When monoclinic SbGaNP (Pm) (+0.75% [001] uniaxial strain) is calculated with PBEsol, the volume is 18.6 Å³ per atom.
When orthorhombic MnFeNi2 (Pmmm) ((100)-plane biaxial strain: -2%) is calculated with PET-OMat-S (machine-learned potential), the volume is 11.4 Å³ per atom.
We ran revPBE+D3(BJ) on cubic AuIn2 (Fm-3m) and found that its volume is 23.4 Å³ per atom. Measurements on it find a volume of 22.91 Å³/atom (diffraction).
When rhombohedral TiRuCN (R3m) is calculated with PET-MAD-S 1.6 (machine-learned potential), the volume is 10.3 Å³ per atom.
We ran PBE+U on CsGdCdSe3 (Cmcm) and found that its volume is 33.5 Å³ per atom. In experiments on it, the volume is 31.48 Å³/atom (153 K, diffraction).
When Al3NPAs (P3m1) is calculated with r²SCAN, the volume is 17.6 Å³ per atom.
We ran r²SCAN on tetragonal TiWRu2 (P4/mmm) and found that its volume is 14.6 Å³ per atom.
When trigonal Hf3Nb3Al2C4 (P3m1) (at 2 GPa) is calculated with r²SCAN, the volume is 14.1 Å³ per atom.
When hexagonal K5NaSe3 (P-62m) is calculated with SevenNet-0 (machine-learned potential), the volume is 36.9 Å³ per atom.
We ran LDA on WSTe (P-6m2) and found that its volume is 20.4 Å³ per atom.
We ran r²SCAN on orthorhombic ZnSnO2 (Imma) (at 4 GPa) and found that its volume is 15.3 Å³ per atom.
When rhombohedral RbLiNb2O6 (R3) is calculated with WC, the volume is 16.2 Å³ per atom.